Computed values

crystal, space group, theory, remark, calculated electronic band gap [eV], measured
PtCu₂Br₆, P-31m, HSE06, -, 0.73, -
TeSeO₆, R-3, HSE06, -, 2.57, -
K₂B₂S₃O₁₃, C2, HSE06, -, 8.03, -
Cs3CoFeO5, Cmcm, r2SCAN+U, -, 1.74, -
PdFr₂Br₂Cl₂, Pmm2, r2SCAN+rVV10, -, 1.81, -
CuYBaTeSe₂, Cmcm, HSE06, -, 1.46, -
AuCl, Cmcm, HSE06, -, 2.85, -
Pt₂Sc₇Te₂, Imm2, r2SCAN, -, 0.00, -
Sb2TeSe2, R3m, HSE06, -, 0.44, -
AgBiOS, P4/nmm, HSE06, -, 1.37, "band gap = 1.5 eV (tetragonal ZrSiCuAs type, powder, diffuse reflectance UV-Vis)"
CaBeC₂O₆, P-4, HSE06, -, 7.14, -
HgSe, R-3c, HSE06, -, 2.23, HgSe (F-43m): band gap = 0.0 eV (zero-gap material)
Na2TiO3, Cmc21, HSE06, -, 5.70, -
Li₂C₂O₄, P-1, HSE06, -, 5.13, -
CoCaAsH, P4/nmm, r2SCAN, -, 0.00, -
TlRhSn2S6, Cmcm, HSE06, -, 1.81, -
Pd₃Cs₂Se₅, R-3m, HSEsol, -, 1.60, -
ThLiON, R-3m, HSE06, -, 4.36, -
LuHoO₃, R32, HSE06, 4f levels left out, 5.83, -
Pt₂NiK₂Se₄, Fmmm, HSE06, -, 1.33, -
SnK₃RbO₃, P1, HSE06, -, 2.49, -
Na₃ScO₂N₆, R-3m, HSE06, -, 4.81, -
Ti₂MnCoO₆, P1, r2SCAN+U, -, 1.79, -
VNbK₂F₆, I4/m, PBE, -, 0.58, -